AlN in F4̄3m | GGA-PBE | Voigt–Reuss–Hill shear modulus: 118.3 GPa | Young's modulus (Voigt–Reuss–Hill average): 294.4 GPa | single-crystal elastic constant C11: 277.9 GPa | single-crystal elastic constant C12: 149.0 GPa | single-crystal elastic constant C44: 177.4 GPa | Poisson's ratio (Voigt–Reuss–Hill average): 0.244 [observed: AlN (P63mc): shear modulus = 137 GPa (ceramic, 298 K, hot-pressed), Poisson's ratio = 0.24 (ceramic, 298 K, hot-pressed); AlN (phase not stated): Young's modulus = 320 GPa (298 K, sintered engineering ceramic, bending)]
Zr₄CuHg in P4/mmm | SevenNet-l3i5 (machine-learned potential) | atomic volume: 21 A^3/atom
CrB-type VB in Cmcm | GGA-PBE | unit-cell parameter a: 3.045 Å | length of lattice vector b: 8.034 Å | c: 2.966 Å | ρ: 5.654 g cm⁻³ | ⟨dNN⟩: 2.011 Å | shortest nearest-neighbor distance: 1.789 Å [observed: a = 3.059, b = 8.046, c = 2.971 Å (polycrystal, X-ray diffraction, on the paper's own axes), density = 5.44 g/cm³ (CrB type, pycnometry)]
IrO2, (100) film, about 11 Å thick, with Se for the outermost O | GGA-PBE | average DOS within approximately ±0.2 eV of the Fermi level: 0.686 states/eV per atom
Al₂NP in P3m1, neutral Al self-interstitial (Alᵢ), simulation box of 36 atoms | HSE | calculated largest gap near EF: 0.951 eV | calculated energy gap between occupied and unoccupied states: 0.000 eV
Ga₂AlP₂As(1 0 0) surface in I4̄m2, film 7.8 angstroms in thickness | GGA-PBEsol | calculated direct band gap: 1.562 eV
MnFe2O4 in I41/amd, Sn substituting for Fe, 1 in 8 | r²SCAN | total magnetization of the cell: 14 μ_B | largest atomic spin magnetic moment: 4.252 μ_B
AuAg₃(0001) surface in P6₃/mmc, film 9.4 angstroms in thickness | GGA-PBEsol | ⟨dNN⟩: 2.857 Å | z_max − z_min of the slab's atomic positions: 6.997 Å | shortest nearest-neighbor distance: 2.853 Å
orthorhombic BaH₂(0 1 0) surface, film 8.2 angstroms in thickness | r²SCAN | surface energy: 0.5 J/m^2
ordered Zr₀.₅Ti₀.₅S₂ in P3̄m1 | HSE | calculated largest gap near EF: 0.754 eV | calculated energy gap between occupied and unoccupied states: 0.754 eV
Ti₃AlC in R3̄m, N-on-C substitution (N_C), 1 of 7 replaced | r2SCAN+D3(BJ)-ATM (remark: doubtful: it includes the strain energy of another functional's geometry) | substitution energy E_sub: -1.8 eV
Cd6S3Te2Se in P31m | PET-OMat-S (machine-learned potential) | formation energy per atom: -0.5 eV per atom